GGA-PBE gives spinel MnCr2S4 (Fd-3m) (remark: not the ground state) a lattice parameter a of 10.12 Å. In the lab, it shows a = 10.11 Å (spinel).

rev-vdW-DF2 gives tetragonal ReNCl4 (I4, tetragonal) a lattice parameter a of 8.208 Å and a cell length c of 3.991 Å. When it is measured, a = 8.267, c = 4.051 Å (crystal structure determination).

SCAN gives trigonal GaAl2As3 (P3m1, trigonal) (remark: doubtful: it includes the strain energy of another functional's geometry) a ΔE_f of -0.53 eV per atom.

GGA-PBE predicts that Cd4Se3S (P-43m) has an average volume per atom of 29.2 Å³ per atom.

HSE06@PBE predicts that wurtzite AlN has a computed bandgap of 5.52 eV. In the lab, it shows a band gap of 6.1 eV (wurtzite, 0 K).

GGA-PBEsol gives triclinic Hg10CdZnTe12 (P1, triclinic) an average electron effective mass of 0.38 m0.

GGA-PBEsol gives Sr6In12PbAs11 (P31m) a computed highest occupied to lowest unoccupied eigenvalue gap of 0.000 eV.

GGA-PBE gives the (100) orthorhombic Fe2Ru surface (Fmmm, orthorhombic) (t_film = 4.3 Å) a net magnetic moment μ of 1.89 μ_B/atom.